DFT results

Formula; Symmetry; System; Functional; Remark; Result; observed
LaYC2I2; Cm; +3.6% biaxial strain in the (001) plane; PBE+D3(BJ); -; "a 7.649 Å; unit-cell parameter b 4.112 Å; unit-cell parameter c 10.30 Å; density ρ 5.192 g/cm^3; average distance from each atom to its closest neighbor 2.317 Å; minimum first-shell distance around La 2.517 Å"; -
AlB2N3; P3m1; -; PET-MAD-S 1.6 (machine-learned potential); doubtful: it includes the strain energy of another functional's geometry; formation energy -0.78 eV per atom; -
Ag2Ga2Se3Te; P3m1; -; DFT-LDA; -; cell volume per atom 25.6 Å3/atom; -
Sb4S3Te3; -; two-dimensional structure, biaxial strain ε_∥ = +2%; PBE+D3(BJ); doubtful; VBM depth below vacuum 6.00 eV; -
Pd2VO4; P4_2/mbc; -; PBE+U; -; magnetic moment per atom 0.00 Bohr magnetons per atom; -
bismuth orthotantalate; Cmmm; -; PBE+rVV10L; doubtful: it includes the strain energy of another functional's geometry; formation energy -2.16 eV per atom; -
wurtzite indium(III) phosphide; -; -; GGA-PBEsol; -; cell volume per atom 25.4 Å3/atom; InP (F-43m): volume 25.27 Å³/atom (diffraction)
InNi2BiSb2; R3m; using the InAu2BiSb2 cell parameters; GGA-PBE; -; average distance from each atom to its closest neighbor 2.750 Å; -